Computed values

## Ta5CuAl4 in P4/mmm
SevenNet-l3i5 (machine-learned potential) results
Voigt–Reuss–Hill shear modulus: 35.04 GPa
VRH-averaged elastic modulus E: 98.24 GPa
C11: 209.8 GPa
C12: 149.4 GPa
C13: 140.6 GPa
C33: 221.2 GPa

## RbAgSiF6 in P312
DFT-LDA results
Voigt–Reuss–Hill shear modulus: 6.38 GPa
VRH-averaged elastic modulus E: 18.05 GPa
C11: 72.48 GPa
C12: 67.21 GPa
C13: 25.52 GPa

## SrPbF6 in R-3
PET-MAD-S 1.6+D3(BJ) (machine-learned potential) results
Voigt–Reuss–Hill shear modulus: 22.04 GPa
VRH-averaged elastic modulus E: 57.87 GPa
C11: 89.84 GPa
C12: 34.83 GPa
C13: 20.63 GPa
C33: 134.5 GPa

## Sr2CoB2O6 in C2/m
PET-OMat-S (machine-learned potential) results
Voigt–Reuss–Hill shear modulus: 42.68 GPa
VRH-averaged elastic modulus E: 110.8 GPa
Poisson's ratio (Voigt–Reuss–Hill average): 0.298
polycrystalline longitudinal elastic wave velocity vl: 5.752 km s⁻¹
shear sound speed (polycrystalline): 3.083 km s⁻¹
Debye temperature (elastic): 449.9 K

## tetragonal IrZr in P4/mmm, tetragonal
PET-OMat-S (machine-learned potential) results
Voigt–Reuss–Hill shear modulus: 28.06 GPa
VRH-averaged elastic modulus E: 80.06 GPa
C11: 188.7 GPa
C12: 176.1 GPa
C13: 165.8 GPa
C33: 256.4 GPa

## CaGeTe2 in P4/mmm
DFT (PBEsol) results
Voigt–Reuss–Hill shear modulus: 27.94 GPa
VRH-averaged elastic modulus E: 69.87 GPa
C11: 88.61 GPa
C12: 45.15 GPa
C13: 10.53 GPa
C33: 110.8 GPa

## monoclinic GaIn₇As₄Sb₄ in Pm, monoclinic
PET-OMat-S (machine-learned potential) results
Voigt–Reuss–Hill shear modulus: 21.02 GPa
VRH-averaged elastic modulus E: 54.24 GPa
Poisson's ratio (Voigt–Reuss–Hill average): 0.290
HV (empirical estimate): 3.174 GPa
polycrystalline longitudinal elastic wave velocity vl: 3.649 km s⁻¹
shear sound speed (polycrystalline): 1.983 km s⁻¹

## rhombohedral ZnCd₄SeTe₄ in R3m, rhombohedral
SevenNet-l3i5 (machine-learned potential) results
Voigt–Reuss–Hill shear modulus: 13.32 GPa
VRH-averaged elastic modulus E: 35.63 GPa
C11: 58.29 GPa
C12: 27.85 GPa
C13: 23.38 GPa
C33: 63.25 GPa

## trigonal In₄Ga₂As₃Sb₃ in P3m1, trigonal
r2SCAN meta-GGA results
Voigt–Reuss–Hill shear modulus: 27.16 GPa
VRH-averaged elastic modulus E: 69.05 GPa
C11: 88.49 GPa
C12: 30.43 GPa
C13: 27.73 GPa
C33: 105.2 GPa

## tetragonal Pd₃PtZr₂Si₄ in P-4m2, tetragonal
PET-OMat-S (machine-learned potential) results
Voigt–Reuss–Hill shear modulus: 36.73 GPa
VRH-averaged elastic modulus E: 102.2 GPa
C11: 202.5 GPa
C12: 131.1 GPa
C13: 134.2 GPa
C33: 198.8 GPa

## LaLuP2 in R-3m
MACE-MPA-0 (machine-learned potential) results
Voigt–Reuss–Hill shear modulus: 55.46 GPa
VRH-averaged elastic modulus E: 136.2 GPa
C11: 152.7 GPa
C12: 43.99 GPa
C13: 52.49 GPa
C33: 148.1 GPa

## orthorhombic CuY in Cmcm, orthorhombic
MACE-MPA-0 (machine-learned potential) results
Voigt–Reuss–Hill shear modulus: 21.05 GPa
VRH-averaged elastic modulus E: 56.60 GPa
Poisson's ratio (Voigt–Reuss–Hill average): 0.344
polycrystalline longitudinal elastic wave velocity vl: 3.919 km s⁻¹
shear sound speed (polycrystalline): 1.909 km s⁻¹
Debye temperature (elastic): 228.2 K
measured: CuY (Pm-3m): Poisson's ratio = 0.3 (from measured elastic constants); CuY (Pnma): Debye temperature = 260 K (calorimetric, calorimetry 2-80 K)

## monoclinic HgNaS in C2/m, monoclinic
PET-MAD-S 1.6 (machine-learned potential) results
Voigt–Reuss–Hill shear modulus: 6.67 GPa
VRH-averaged elastic modulus E: 17.52 GPa
Poisson's ratio (Voigt–Reuss–Hill average): 0.313
polycrystalline longitudinal elastic wave velocity vl: 2.150 km s⁻¹
shear sound speed (polycrystalline): 1.122 km s⁻¹
Debye temperature (elastic): 125.1 K

## InGa3Al3P7 in R3m
DFT (PBEsol) results
Voigt–Reuss–Hill shear modulus: 45.74 GPa
VRH-averaged elastic modulus E: 115.8 GPa
C11: 150.8 GPa
C12: 51.26 GPa
C13: 43.15 GPa

## rhombohedral AlInS₃ in R3c, rhombohedral
MACE-MPA-0 (machine-learned potential) results
Voigt–Reuss–Hill shear modulus: 31.63 GPa
VRH-averaged elastic modulus E: 83.92 GPa
C11: 136.7 GPa
C12: 69.39 GPa
C13: 47.99 GPa
C33: 125.8 GPa

## monoclinic AlCuRh₂ in P2/m, monoclinic
MACE-MPA-0 (machine-learned potential) results
Voigt–Reuss–Hill shear modulus: 78.44 GPa
VRH-averaged elastic modulus E: 205.7 GPa
Poisson's ratio (Voigt–Reuss–Hill average): 0.311
polycrystalline longitudinal elastic wave velocity vl: 5.626 km s⁻¹
shear sound speed (polycrystalline): 2.947 km s⁻¹
Debye temperature (elastic): 410.9 K

## orthorhombic SnPtCa₂ in Cmc2₁, orthorhombic
MACE-MPA-0 (machine-learned potential) results
Voigt–Reuss–Hill shear modulus: 21.08 GPa
VRH-averaged elastic modulus E: 55.64 GPa
Poisson's ratio (Voigt–Reuss–Hill average): 0.320
polycrystalline longitudinal elastic wave velocity vl: 3.502 km s⁻¹
shear sound speed (polycrystalline): 1.802 km s⁻¹
Debye temperature (elastic): 204.9 K

## orthorhombic Al₈RhTa₂Ti in Pmm2, orthorhombic
PET-OMat-S (machine-learned potential) results
Voigt–Reuss–Hill shear modulus: 68.58 GPa
VRH-averaged elastic modulus E: 174.5 GPa
Poisson's ratio (Voigt–Reuss–Hill average): 0.272
polycrystalline longitudinal elastic wave velocity vl: 5.845 km s⁻¹
shear sound speed (polycrystalline): 3.269 km s⁻¹
Debye temperature (elastic): 432.6 K

## tetragonal Ga₂Ir₂Fe₂TiZr in I-4, tetragonal
PET-OMat-S (machine-learned potential) results
Voigt–Reuss–Hill shear modulus: 74.85 GPa
VRH-averaged elastic modulus E: 200.3 GPa
highest Γ-point phonon frequency of the simulation cell: 318.8 cm⁻¹
energy per atom referenced to the P-4m2-ordered phase with 100% unlike pairs: 72.61 meV/atom
Poisson's ratio (Voigt–Reuss–Hill average): 0.338
polycrystalline longitudinal elastic wave velocity vl: 5.221 km s⁻¹

## orthorhombic NiRu₃ in Pmm2, orthorhombic
MACE-MPA-0 (machine-learned potential) results
Voigt–Reuss–Hill shear modulus: 145.6 GPa
VRH-averaged elastic modulus E: 375.3 GPa
Poisson's ratio (Voigt–Reuss–Hill average): 0.289
polycrystalline longitudinal elastic wave velocity vl: 6.565 km s⁻¹
shear sound speed (polycrystalline): 3.575 km s⁻¹
Debye temperature (elastic): 502.5 K

## tetragonal Na₂KAsO₄ in I-42m, tetragonal
MACE-MPA-0 (machine-learned potential) results
Voigt–Reuss–Hill shear modulus: 18.80 GPa
VRH-averaged elastic modulus E: 48.79 GPa
Poisson's ratio (Voigt–Reuss–Hill average): 0.297
polycrystalline longitudinal elastic wave velocity vl: 4.721 km s⁻¹
shear sound speed (polycrystalline): 2.535 km s⁻¹
Debye temperature (elastic): 335.2 K

## monoclinic K₂RbAgCl₄ in P2/m, monoclinic
PET-MAD-S 1.6 (machine-learned potential) results
Voigt–Reuss–Hill shear modulus: 9.79 GPa
VRH-averaged elastic modulus E: 24.98 GPa
Poisson's ratio (Voigt–Reuss–Hill average): 0.276
polycrystalline longitudinal elastic wave velocity vl: 3.304 km s⁻¹
shear sound speed (polycrystalline): 1.837 km s⁻¹
Debye temperature (elastic): 196.9 K

## Sc4Ru in R-3m
SevenNet-0 (machine-learned potential) results
Voigt–Reuss–Hill shear modulus: 13.41 GPa
VRH-averaged elastic modulus E: 37.78 GPa
C11: 89.94 GPa
C12: 60.20 GPa
C13: 53.45 GPa
C33: 111.8 GPa

## Pd6PbSb in P4/mmm
PET-OMAD-S (machine-learned potential) results
Voigt–Reuss–Hill shear modulus: 52.41 GPa
VRH-averaged elastic modulus E: 140.7 GPa
C11: 221.7 GPa
C12: 106.8 GPa
C13: 118.0 GPa
C33: 208.6 GPa